Formula; Space group; Case; Theory; Remark; Calculated band gap [eV]; measured
Ge2SeS; Cm; -; ωB97X; -; 3.54; Ge2SeS (alloy, Pnma): band gap 1.28 eV (optical absorption)
SnSi4Ge2C; Cm; -; GGA-PBEsol; -; 0.00; -
Ga3AlAs2P2; Pmm2; -; M06; -; 2.61; -
LiBaBi; P6_3/mmc, #194; -; SOGGA11-X; -; 2.37; -
Bi2O2Se; I4/mmm, #139; +0.5% strain applied along the [100] axis; DD-RSH-CAM; -; 1.03; -
polar orthorhombic HfO2; Pca2_1, #29; -; HSE; -; 6.01; HfO2 (phase not stated): band gap 5.68 eV (approximate value)
MnCdZnO3; P-3m1, #164; in the unit cell of MgCdZnO3; LDA; -; 0.00; -
LiLaTe2; P3m1, #156; -; TM; doubtful: the cell isn't fully relaxed; 1.65; -